{"formula": "InTaO4", "sg": "Cmmm", "xc": "HISS", "theoretical E_gap [eV]": 5.09}
{"formula": "CsLaSeTe", "sg": "R3m", "xc": "DFT (LDA)", "ΔE_f [eV per atom]": -1.64}
{"formula": "zircon-type ScVO4", "sg": "I41/amd", "xc": "DFT-PBEsol", "ΔE_f [eV per atom]": -2.98}
{"formula": "AgAlS₂SnTe₂", "sg": "C2", "xc": "DFT-r2SCAN", "average bond length from Te to its 3 closest atoms [angstrom]": 2.725, "average bond length from S to its 3 closest atoms [angstrom]": 2.445}
{"formula": "ordered Zn₀.₇₅Cd₀.₂₅O", "sg": "P-43m", "lab value": "Zn0.75Cd0.25O (alloy, P63mc): band gap = 2.46 eV (film, near-band-edge luminescence)", "xc": "DFT-HSE06", "theoretical E_gap [eV]": 1.72}
{"formula": "aluminum gallium titanium oxide (AlGa₃TiO₈)", "sg": "Cm", "case": "at 5 GPa", "xc": "DFT-r2SCAN", "V/N [A^3/atom]": 10.5}
{"formula": "barium scandium bismuth oxide (Ba₂ScBiO₆)", "sg": "R-3", "case": "-2% biaxial strain in the (0001) plane", "xc": "DFT-HSE06", "remark": "doubtful", "E_strain [meV/atom]": 10.86, "average in-plane stress (σ_xx + σ_yy)/2 (tensile > 0) [GPa]": -6.119}
{"formula": "AgK₃O₂Rb₂Te", "sg": "Pmm2", "xc": "DFT-r2SCAN", "frequency of the lowest Γ-point optical mode (negative values denote imaginary frequencies) [cm⁻¹]": 52.50, "⟨ε_∞⟩": 3.214, "n_∞ (orientational average)": 1.793}
{"formula": "Hf3S4Se2", "sg": "Cm", "xc": "r²SCAN+rVV10", "theoretical E_gap [eV]": 1.11}
{"formula": "LiNbO3-type O₃SnZn", "sg": "R3c", "case": "+3% biaxial strain in the (11-20) plane", "xc": "BLYP", "E_strain [meV/atom]": 15.69, "average in-plane stress (σ_xx + σ_yy)/2 (tensile > 0) [GPa]": 6.802}
{"formula": "tungsten indium oxide (WInO₄)", "sg": "Cmmm", "xc": "MS-PBEl", "V/N [A^3/atom]": 12.3}
{"formula": "BGaP₂", "sg": "P3m1", "case": "+1% uniaxial strain along [1-100]", "xc": "DFT-r2SCAN", "mean transverse normal strain [%]": -0.148}